With SCAN, we obtain for monoclinic Pb₃Sn₂S₅ [C2/m] an E_form of -0.53 eV atom⁻¹.
With GGA-PBEsol, we obtain for tetragonal TaMo₃ [P4/mmm] (constrained to the WMo₃ lattice) (remark: doubtful) a c-axis Drude plasma frequency of 8.057 eV.
With GGA-PBE, we obtain for MnCoNi6 [C2/m] (+1% biaxial strain in the (001) plane, other dimensions held) a density of states N(E) averaged over approximately EF ± 0.2 eV of 1.313 states/eV per atom, a spin polarization near the Fermi level of -66.16 %, a largest atomic spin magnetic moment of 3.318 μB, an energy difference ΔE with respect to the unstrained lattice of 2.889 meV per atom and an average in-plane stress (tensile positive) of 4.027 GPa.
Calculations on orthorhombic Cu₃CTe [Pmmm] (constrained to the Cu₃CSe lattice) with GGA-PBE yield a density of states N(E) averaged over approximately EF ± 0.2 eV of 0.584 states/eV per atom.
With GGA-PBE, we obtain for orthorhombic Cd₂HfO₄ [Pbam] a CBM effective mass of 0.23 m₀.
With GGA-PBE, we obtain for an ultrathin sheet of Ga₂SeTe₂ (constrained to the Sc₂SeTe₂ lattice) a density of states N(E) averaged over approximately EF ± 0.2 eV of 0.438 states/eV per atom.
Calculations on orthorhombic H₃AlO₃ [P2₁2₁2₁] ((001) in-plane biaxial strain of +2%) with PBE0@PBE yield a theoretical energy gap of 8.09 eV.
Measurements on LiCl (Fm-3m) at ambient pressure find a band gap of 9.4 eV. With GW (G₀W₀@LDA), we obtain for LiCl [Fm-3m] (at 3 GPa) a theoretical Eg (direct) of 9.579 eV.